Compound & Symmetry & System & Method & Remark & Mean atomic volume [Å³ per atom] & experiment \\
\hline
Ta$_2$In & #139 & - & HSE06 hybrid DFT & - & 19 & - \\
MgSnPAs & I212121 & - & HSE06 hybrid DFT & - & 26 & - \\
ZnGaF5 & Immm & -3% uniaxial strain along [100] & r2SCAN meta-GGA & - & 12 & - \\
SbInF$_6$ & #148 & - & GGA-PBEsol & doubtful: it relaxed to a cell whose proportions differ from the given one's by over 8% & 17 & - \\
HfTi2Se6 & C2/m & - & optPBE-vdW & - & 24 & - \\
Y6NiGe2 & P-62m & - & PET-OMAD-S (machine-learned potential) & - & 24 & - \\
LiAgCu4Ga2S8 & Amm2 & +1% biaxial strain in the (010) plane & GGA-PBEsol & - & 19 & - \\
POCl$_3$ & #31 & - & r2SCAN+D3(BJ) & doubtful: two programs disagree under rev-vdW-DF2 & 28 & - \\
Fe$_6$BSi$_2$ & #189 & biaxial ε$_∥$ = -1.5%, (0001) plane & HSE06 hybrid DFT & - & 11 & - \\
La$_2$CoAg & #11 & -0.75% strain applied along the [010] axis & PET-OMat-S (machine-learned potential) & doubtful: it relaxed to a cell whose proportions differ from the given one's by over 8% & 26 & - \\
magnesium chloride (MgCl$_2$) & #225 & - & GGA-PBEsol & - & 21 & MgCl2 (P-3m1): volume = 22.68 Å³/atom (diffraction) \\
ScPd6Sn2 & P-62m & - & r2SCAN+rVV10 & - & 17 & - \\
AgIr$_2$Cu$_{21}$ & #10 & - & HSE06 hybrid DFT & - & 12 & - \\
VRh & #65 & -1.5% strain applied along the [010] axis & r2SCAN meta-GGA & - & 13 & unstrained VRh (P4/mmm): volume = 13.58 Å³/atom (diffraction) \\
MgSn$_3$PbSe$_5$ & #8 & +0.5% strain applied along the [001] axis & optPBE-vdW & - & 28 & - \\
BaZrTi$_2$O$_7$ & #5 & - & optB88-vdW & - & 16 & - \\